DFT results

Ba2SrRuS6 (barium strontium ruthenium sulfide) [#148] | AM05 (remark: not the ground state) | theoretical bandgap 0.0 eV
HfSnS4 (hafnium tin sulfide) [#156], uniaxial strain ε = +1.5% along [1-100] | GLLB-SC | theoretical bandgap 2.3 eV
ordered Ta0.75Nb0.25Pt [#42] | PBEsol | theoretical bandgap 0.0 eV
H2InCl5 [#1] | r²SCAN+D3(BJ)+SOC | theoretical bandgap 4.0 eV
Ti2SiSn [I-4m2] | HSE06 | theoretical bandgap 0.0 eV
α-CO, at 1 gigapascals | HSE06+D3 | theoretical bandgap 7.7 eV
LaLuO3 (lanthanum lutetium oxide) [#194] | HSE06 | theoretical bandgap 4.7 eV [measured: LaLuO3 (Pnma): optical gap = 5.6 eV (at an unstated temperature, on a single crystal)]
V-Sn compound V2Sn [#139] | rev-vdW-DF2 | theoretical bandgap 0.0 eV
MgAgInSn [P3m1], on the lattice of MgPdInSn | LDA | theoretical bandgap 0.0 eV
ferroelectric LiNbO3, +0.5% (0001) biaxial strain | PBEsol | theoretical bandgap 3.5 eV [measured: unstrained LiNbO3 (R3c): optical gap = 3.8 eV (single crystal, onset of fundamental absorption, approximate)]
V-Au compound V2Au [#2] | r2SCAN | theoretical bandgap 0.0 eV
ordered Sc0.25In0.25Ga0.5N [#82], lattice fixed to that of YInGa2N4 | HSE06 | theoretical bandgap 2.7 eV
KAlSbH [R3m], +1% biaxial strain in the (0001) plane | r2SCAN | theoretical bandgap 2.1 eV
LaScSe2 [R-3m], on the lattice of YScSe2 | HISS | theoretical bandgap 0.0 eV
Cs2SeSO5 [#1] | LDA | theoretical bandgap 3.7 eV
HfTi2GeO8 [#65], lattice fixed to that of HfSn2GeO8 | HSE03 | theoretical bandgap 3.0 eV
TaTi3Si4 (tantalum titanium silicide) [#6] | HSEsol | theoretical bandgap 0.0 eV
Cs3RbAuI2Cl [Pm] | RS-DDH | theoretical bandgap 5.2 eV
In4AlPN4 [Imm2] | HISS | theoretical bandgap 0.7 eV
PbSiO4 [Cmmm], on the lattice of SnSiO4 | PBEsol | theoretical bandgap 1.0 eV
K2TiF4Cl2 [C2/m] | HSE06 | theoretical bandgap 4.9 eV
K2TiRuC6 (potassium titanium ruthenium carbide) [#225], lattice fixed to that of K2TiRuO6 | r²SCAN+D3(BJ)-ATM | theoretical bandgap 0.0 eV
ordered SnS1.5Se0.5 [#46], -2% (001) biaxial strain | HISS | theoretical bandgap 1.7 eV
In5NP2As2 [#160] | r2SCAN | theoretical bandgap 0.0 eV